calcite-type ScBO3 (R-3c), temperature: 300 / r2SCAN meta-GGA / lattice thermal conductivity in its best direction at 300 K by the Boltzmann equation in r2SCAN: 18.34 W/(m K) / mean lattice thermal conductivity with one isotope of each element at 300 K by the Boltzmann equation in r2SCAN: 18.13 W/(m K) / share of the heat-carrying phonons' scattering that is by four-phonon collisions at 300 K by the Boltzmann equation in r2SCAN: 5.0 % / free path beyond which half of the heat is carried at 300 K by the Boltzmann equation in r2SCAN: 33.0 nm / lattice thermal conductivity along a at 300 K by the Boltzmann equation in r2SCAN: 18.34 W/(m K) / lattice thermal conductivity along b at 300 K by the Boltzmann equation in r2SCAN: 18.34 W/(m K); vs experiment: thermal conductivity = 23 W/(m K) (along c, 300 K, absolute steady-state longitudinal heat flow)
BeGaBO4 (I-4) / r2SCAN meta-GGA / lattice thermal conductivity in its best direction at 300 K by the Boltzmann equation in r2SCAN: 72.80 W/(m K) / ratio of the lattice thermal conductivity to the linear expansion at 300 K in r2SCAN: 16.47 MW/m
Cs3VTe3Se (Pnma), temperature: 300 / r2SCAN+rVV10 / lattice thermal conductivity in its best direction at 300 K by the Boltzmann equation in r2SCAN: 0.20 W/(m K) / mean lattice thermal conductivity with one isotope of each element at 300 K by the Boltzmann equation in r2SCAN: 0.19 W/(m K) / share of the heat-carrying phonons' scattering that is by four-phonon collisions at 300 K by the Boltzmann equation in r2SCAN: 27.0 % / free path beyond which half of the heat is carried at 300 K by the Boltzmann equation in r2SCAN: 2.7 nm / lattice thermal conductivity along a at 300 K by the Boltzmann equation in r2SCAN: 0.17 W/(m K) / lattice thermal conductivity along b at 300 K by the Boltzmann equation in r2SCAN: 0.20 W/(m K)
Ba9Cd4Sb8Te (Imm2) / r2SCAN+rVV10 / lattice thermal conductivity in its best direction at 300 K by the Boltzmann equation in r2SCAN: 1.23 W/(m K)
K2NiF6 (P-3m1), temperature: 300 / r2SCAN meta-GGA / lattice thermal conductivity in its best direction at 300 K by the Boltzmann equation in r2SCAN: 1.01 W/(m K) / mean lattice thermal conductivity with one isotope of each element at 300 K by the Boltzmann equation in r2SCAN: 0.93 W/(m K) / share of the heat-carrying phonons' scattering that is by four-phonon collisions at 300 K by the Boltzmann equation in r2SCAN: 21.0 % / free path beyond which half of the heat is carried at 300 K by the Boltzmann equation in r2SCAN: 6.8 nm / lattice thermal conductivity along a at 300 K by the Boltzmann equation in r2SCAN: 1.01 W/(m K) / lattice thermal conductivity along b at 300 K by the Boltzmann equation in r2SCAN: 1.01 W/(m K)
BeGaNS (P3m1), temperature: 300, grain: 20 / r2SCAN meta-GGA / lattice thermal conductivity in its best direction at 300 K by the Boltzmann equation in r2SCAN: 94.66 W/(m K) / mean lattice thermal conductivity with one isotope of each element at 300 K by the Boltzmann equation in r2SCAN: 80.33 W/(m K) / share of the heat-carrying phonons' scattering that is by four-phonon collisions at 300 K by the Boltzmann equation in r2SCAN: 3.7 % / free path beyond which half of the heat is carried at 300 K by the Boltzmann equation in r2SCAN: 157.5 nm / lattice thermal conductivity along a at 300 K by the Boltzmann equation in r2SCAN: 94.66 W/(m K) / lattice thermal conductivity along b at 300 K by the Boltzmann equation in r2SCAN: 94.66 W/(m K)
Ba2HgS3 (Pnma), temperature: 300 / r2SCAN meta-GGA / lattice thermal conductivity in its best direction at 300 K by the Boltzmann equation in r2SCAN: 1.51 W/(m K) / mean lattice thermal conductivity with one isotope of each element at 300 K by the Boltzmann equation in r2SCAN: 1.14 W/(m K) / share of the heat-carrying phonons' scattering that is by four-phonon collisions at 300 K by the Boltzmann equation in r2SCAN: 7.8 % / free path beyond which half of the heat is carried at 300 K by the Boltzmann equation in r2SCAN: 23.8 nm / lattice thermal conductivity along a at 300 K by the Boltzmann equation in r2SCAN: 1.02 W/(m K) / lattice thermal conductivity along b at 300 K by the Boltzmann equation in r2SCAN: 1.51 W/(m K)
CsZnInTe3 (C2/c), temperature: 300 / r2SCAN+rVV10 / lattice thermal conductivity in its best direction at 300 K by the Boltzmann equation in r2SCAN: 0.42 W/(m K) / mean lattice thermal conductivity with one isotope of each element at 300 K by the Boltzmann equation in r2SCAN: 0.37 W/(m K) / share of the heat-carrying phonons' scattering that is by four-phonon collisions at 300 K by the Boltzmann equation in r2SCAN: 24.3 % / free path beyond which half of the heat is carried at 300 K by the Boltzmann equation in r2SCAN: 3.6 nm / lattice thermal conductivity along a at 300 K by the Boltzmann equation in r2SCAN: 0.41 W/(m K) / lattice thermal conductivity along b at 300 K by the Boltzmann equation in r2SCAN: 0.42 W/(m K)
WMoS4 (Pmmn), temperature: 300 / r2SCAN+rVV10 / lattice thermal conductivity in its best direction at 300 K by the Boltzmann equation in r2SCAN: 95.72 W/(m K) / mean lattice thermal conductivity with one isotope of each element at 300 K by the Boltzmann equation in r2SCAN: 63.52 W/(m K) / share of the heat-carrying phonons' scattering that is by four-phonon collisions at 300 K by the Boltzmann equation in r2SCAN: 2.4 % / free path beyond which half of the heat is carried at 300 K by the Boltzmann equation in r2SCAN: 172.0 nm / lattice thermal conductivity along a at 300 K by the Boltzmann equation in r2SCAN: 95.72 W/(m K) / lattice thermal conductivity along b at 300 K by the Boltzmann equation in r2SCAN: 2.25 W/(m K)
NASICON-type CaZr4(PO4)6 / r2SCAN meta-GGA / lattice thermal conductivity in its best direction at 300 K by the Boltzmann equation in r2SCAN: 1.40 W/(m K)
CdBe4Te5 (I-4m2), temperature: 300 / r2SCAN+rVV10 / lattice thermal conductivity in its best direction at 300 K by the Boltzmann equation in r2SCAN: 13.74 W/(m K) / mean lattice thermal conductivity with one isotope of each element at 300 K by the Boltzmann equation in r2SCAN: 11.95 W/(m K) / share of the heat-carrying phonons' scattering that is by four-phonon collisions at 300 K by the Boltzmann equation in r2SCAN: 10.9 % / free path beyond which half of the heat is carried at 300 K by the Boltzmann equation in r2SCAN: 52.3 nm / lattice thermal conductivity along a at 300 K by the Boltzmann equation in r2SCAN: 13.74 W/(m K) / lattice thermal conductivity along b at 300 K by the Boltzmann equation in r2SCAN: 13.74 W/(m K)
LiGaGe2Si5As2 (P31m), temperature: 300 / r2SCAN+rVV10 / lattice thermal conductivity in its best direction at 300 K by the Boltzmann equation in r2SCAN: 16.17 W/(m K) / mean lattice thermal conductivity with one isotope of each element at 300 K by the Boltzmann equation in r2SCAN: 12.01 W/(m K) / share of the heat-carrying phonons' scattering that is by four-phonon collisions at 300 K by the Boltzmann equation in r2SCAN: 10.8 % / free path beyond which half of the heat is carried at 300 K by the Boltzmann equation in r2SCAN: 93.3 nm / lattice thermal conductivity along a at 300 K by the Boltzmann equation in r2SCAN: 16.17 W/(m K) / lattice thermal conductivity along b at 300 K by the Boltzmann equation in r2SCAN: 16.17 W/(m K)
IrSbTe (P2_13), temperature: 300 / r2SCAN meta-GGA / lattice thermal conductivity in its best direction at 300 K by the Boltzmann equation in r2SCAN: 17.75 W/(m K) / mean lattice thermal conductivity with one isotope of each element at 300 K by the Boltzmann equation in r2SCAN: 18.50 W/(m K) / share of the heat-carrying phonons' scattering that is by four-phonon collisions at 300 K by the Boltzmann equation in r2SCAN: 4.2 % / free path beyond which half of the heat is carried at 300 K by the Boltzmann equation in r2SCAN: 74.6 nm / lattice thermal conductivity along a at 300 K by the Boltzmann equation in r2SCAN: 17.75 W/(m K) / lattice thermal conductivity along b at 300 K by the Boltzmann equation in r2SCAN: 17.75 W/(m K)
Ag2MgGeTe4 (I-42m), temperature: 300 / r2SCAN+rVV10 / lattice thermal conductivity in its best direction at 300 K by the Boltzmann equation in r2SCAN: 1.00 W/(m K) / mean lattice thermal conductivity with one isotope of each element at 300 K by the Boltzmann equation in r2SCAN: 0.90 W/(m K) / share of the heat-carrying phonons' scattering that is by four-phonon collisions at 300 K by the Boltzmann equation in r2SCAN: 27.0 % / free path beyond which half of the heat is carried at 300 K by the Boltzmann equation in r2SCAN: 10.6 nm / lattice thermal conductivity along a at 300 K by the Boltzmann equation in r2SCAN: 1.00 W/(m K) / lattice thermal conductivity along b at 300 K by the Boltzmann equation in r2SCAN: 1.00 W/(m K)
LiBe2GaTe4 (I-42m), temperature: 300 / r2SCAN meta-GGA / lattice thermal conductivity in its best direction at 300 K by the Boltzmann equation in r2SCAN: 14.38 W/(m K) / mean lattice thermal conductivity with one isotope of each element at 300 K by the Boltzmann equation in r2SCAN: 14.95 W/(m K) / share of the heat-carrying phonons' scattering that is by four-phonon collisions at 300 K by the Boltzmann equation in r2SCAN: 9.7 % / free path beyond which half of the heat is carried at 300 K by the Boltzmann equation in r2SCAN: 136.7 nm / lattice thermal conductivity along a at 300 K by the Boltzmann equation in r2SCAN: 13.42 W/(m K) / lattice thermal conductivity along b at 300 K by the Boltzmann equation in r2SCAN: 13.42 W/(m K)
GaN (R3m) / r2SCAN meta-GGA / lattice thermal conductivity in its best direction at 300 K by the Boltzmann equation in r2SCAN: 192.56 W/(m K)